Q: What does PBE+D3(BJ) give for CaAgAs (space group P-62m)?
A: The cell volume per atom is 20.9 Å³/atom.
In the lab, CaAgAs (P-62m) shows a volume of 21.32 Å³/atom (diffraction).